DFT results

Task: estimate the r2SCAN result for GeHf₃Si₂Zr₃ in P6̄2m (on the lattice of Hf3Ti3GeSi2).
Answer: density of states within about 0.2 eV of the Fermi level 0.650 states/eV per atom, shear modulus (Hill average) 90.42 GPa, Young's modulus (Hill average) 237.3 GPa, elastic constant C11 326.6 GPa, elastic constant C12 158.4 GPa and elastic constant C13 165.7 GPa

Task: estimate the PET-OMAD-S (machine-learned potential) result for Pb₄SSe₂Te in Imma (Imma order with 62% unlike pairs).
Answer: formation energy -0.46 eV/atom

Task: estimate the PET-OMAD-S (machine-learned potential) result for NaInSb in P1.
Answer: volume 30.3 Å³/atom

Q: What does AM05 give for Pb₂S₂Se₃Zn₃ in Imm2?
A: The formation energy is -0.49 eV/atom.

Measurements on F4SrZn (I41/a) find a volume of 14.42 Å³/atom (diffraction).
Task: estimate the HSE06 result for F₄SrZn in Cmcm.
Answer: volume 14.6 Å³/atom

Q: What does PET-MAD-S 1.6 (machine-learned potential) give for Ag₂CuIn₃ in P3m1?
A: The volume is 20.0 Å³/atom.

Task: estimate the MACE-MPA-0 (machine-learned potential) result for AlAsInP in Pmm2.
Answer: formation energy -0.36 eV/atom

Q: What does GLLB-SC give for Be₂Cd₃S₅ in Imm2 (on the lattice of Cd3Be2Se5)?
A: The theoretical band gap is 2.82 eV.

Q: What does HSE06 give for Cs₂F₆NaZn in Fm3̄m (+1% biaxial strain in the (111) plane) (remark: doubtful: the average over energy may be far from the value at the Fermi level itself, and can even change the other way)?
A: The density of states within about 0.2 eV of the Fermi level is 0.852 states/eV per atom.

Q: What does PBEsol give for LiLaTi2O6 in Amm2?
A: The mean electron effective mass is 1.05 m_e.

Q: What does HSE06 give for ClI₂Li₃ in Imm2?
A: The formation energy is -1.58 eV/atom.

Task: estimate the CHGNet 0.3.0 (machine-learned potential) result for Ag₃SnSr₄ in Pmm2.
Answer: volume 33.4 Å³/atom

Measurements on EuI2 (Pnma) find a volume of 41.82 Å³/atom (293 K, diffraction).
Q: What does PBEsol give for EuI₂ (europium(II) iodide) in Pnma?
A: The volume is 39.2 Å³/atom.

In the lab, unstrained InP (F-43m) shows a volume of 25.03 Å³/atom (diffraction).
Task: estimate the HSE06 result for wurtzite InP in P63mc (-0.8% biaxial strain in the (10-10) plane).
Answer: volume 25.4 Å³/atom

Q: What does r2SCAN give for Co₂Hf₄NiPt in Pm (at 10 GPa)?
A: The density of states within about 0.2 eV of the Fermi level is 0.635 states/eV per atom.

Task: estimate the LDA result for CGeSi in P3̄m1 (-2.4% biaxial strain in the (0001) plane).
Answer: density of states within about 0.2 eV of the Fermi level 0.170 states/eV per atom